compound; space group; experimental value; theory; bulk modulus [GPa]
Ba3Au4Si4; C2/m; -; r²SCAN; 66
ordered Hf0.25Zr0.75N; R-3m; -; r²SCAN; 267
Fe15O16; P1; -; r2SCAN+U; 152
TaV3Mo8; Cmmm; -; r²SCAN; 249
Zr5Zn4Ga; P4/mmm; -; r²SCAN; 114
Ca2MnCu3As4; P-4m2; -; r²SCAN; 81
VZn3Ga3; R-3m; -; r²SCAN; 105
Pt2CuZn; I4/mmm; -; r²SCAN; 205
AlIrO4; Cmmm; -; r²SCAN; 250
CaIr2In7; I4/mmm; -; r²SCAN; 77
Fe3(HPO4)4·4H2O; P2_1/c; -; r2SCAN+U; 55
Cu3Mn4ThO12; Im-3; -; r2SCAN+U; 212
AgScTe2; P-3m1; -; r2SCAN+rVV10; 60
CaLa3Pd4; Im-3m; -; r²SCAN; 72
Y2Pd5Ge2; P4/mmm; -; r²SCAN; 131
Ti2Ni9Ga; P4/mmm; -; r²SCAN; 211
Y2CoGa; Amm2; -; r²SCAN; 63
TaPt8; I4/mmm; -; r²SCAN; 274
Hg4CdSe5; I-4m2; -; r2SCAN+rVV10; 52
C2H6OS; P2_1/c; -; r2SCAN+rVV10; 10
Sc4MgRu3; P4/mmm; -; r²SCAN; 116
SrMg5Pd2; Immm; -; r²SCAN; 46
In2S3; P21/m; In2S3 (I41/amd): bulk modulus = 63 GPa (powder, high-pressure X-ray diffraction); r²SCAN; 29
CaMn7O12; Im-3; CaMn7O12 (rhombohedral quadruple perovskite, R-3): bulk modulus = 190 GPa (single crystal, 300 K, high-pressure single-crystal XRD); r2SCAN+U; 198